DFT results

GW (G₀W₀@PBE) gives C16H48Ge4In2P2 in P-1 a calculated minimum vertical band gap of 5.604 eV.

hybrid DFT (HSE06) gives ordered Mg0.5Hg0.25Zn0.25Se0.75S0.25 in Cm (P = 4.5 GPa) a calculated minimum vertical band gap of 2.467 eV and a hole effective mass (harmonic mean over directions) of 0.401 m_e.

vdW-DF-C09 gives GeSe3 in P21/m (+1.6% biaxial strain in the (001) plane, other dimensions held) (remark: doubtful: the gap is so narrow that the bands may be crossed or inverted) a calculated minimum vertical band gap of 0.259 eV.

GW (G₀W₀@r2SCAN) gives SnPbGe4Si10 in Amm2 a calculated minimum vertical band gap of 1.015 eV.

DD-RSH-CAM gives rock-salt KBr in Fm-3m (-3% [111] uniaxial strain) a calculated minimum vertical band gap of 7.576 eV. When unstrained KBr (rock salt, Fm-3m) is measured, the band gap is 7.4 eV (mostly low-temperature values).

MS-B86bl predicts that LiLuNiPb in F-43m has a calculated minimum vertical band gap of 0.849 eV.

DFT (PBEsol) predicts that Al4BP5 in I-4m2 (with the lattice vectors of Ga4BP5) has a calculated minimum vertical band gap of 0.813 eV.

TASK gives Cu2GeSe3 in Cc (remark: doubtful: the gap is so narrow that the bands may be crossed or inverted) a calculated minimum vertical band gap of 0.180 eV. Measurements on it find a band gap of 0.81 eV (300 K, optical absorption edge).

DFT (r2SCAN) gives NaBeAs in P6_3/mmc (biaxial ε∥ = -1%, (10-10) plane) a calculated minimum vertical band gap of 2.009 eV.

HSE06+D3(BJ) predicts that ordered GaSe0.75S0.25 in P6_3mc (+1.2% [1-100] uniaxial strain) has a calculated minimum vertical band gap of 1.886 eV.

M06-HF gives stannite Cu2ZnSiTe4 in I-42m (biaxial ε∥ = +1.6%, (001) plane) a calculated minimum vertical band gap of 5.878 eV. Experimentally, unstrained Cu2ZnSiTe4 (tetragonal, I-42m) has a band gap of 1.47 eV.

LAK predicts that cubic pyrochlore Ca2Ta2O7 (-1.6% [111] uniaxial strain) has a calculated minimum vertical band gap of 2.931 eV.

DFT (LDA) gives RbCsAg2Te2 in P-3m1 a calculated minimum vertical band gap of 0.341 eV.

B1WC predicts that InAlO2 in Cm has a calculated minimum vertical band gap of 1.840 eV.

TPSSh predicts that SrO2 in Pnma (biaxial ε∥ = +1.6%, (001) plane) has a calculated minimum vertical band gap of 4.448 eV and an optical transition energy (median) of 11.28 eV.

revPBE0 gives Mg2ZnAs2 in Ibam (+3% strain along [001], no Poisson relaxation) (remark: doubtful: the run may have ended in a false, metastable or unconverged electronic or spin state) a calculated minimum vertical band gap of 0.205 eV.

hybrid DFT (HSE06) predicts that Ba4YBiO8 in Cmmm has a calculated minimum vertical band gap of 3.412 eV.

DFT (r2SCAN) gives PtN2 in Pa-3 (+1% [001] uniaxial strain) a calculated minimum vertical band gap of 1.808 eV.

GW (G₀W₀@r2SCAN) predicts that Sr3PbS4 in P4/mmm has a calculated minimum vertical band gap of 2.283 eV.

TASK gives ZnSiSbAs in I2_12_12_1 a calculated minimum vertical band gap of 1.191 eV.

PBE0@PBE gives willemite-II Si3N4 in I-43d (biaxial ε∥ = +1.5%, (001) plane) a calculated minimum vertical band gap of 6.333 eV. Experimentally, unstrained Si3N4 (γ, spinel, Fd-3m) has a band gap of 5.05 eV (direct).

DFT (r2SCAN) gives Al5CuSe6S2 in R3m a calculated minimum vertical band gap of 1.328 eV.

WC gives Rb2LaInO4 in P2/m a calculated minimum vertical band gap of 2.018 eV.

v2-sregTM predicts that ordered In0.5Al0.5BN2 in I-42m has a calculated minimum vertical band gap of 2.883 eV.